Calculated properties

Task: estimate the MS2 result for hexagonal BN.
Answer: calculated E_g (direct) 3.979 eV
Experiment gives BN (hexagonal (layered), P63/mmc) a smallest direct gap of 6.42 eV (film, 300 K, photocurrent excitation spectroscopy).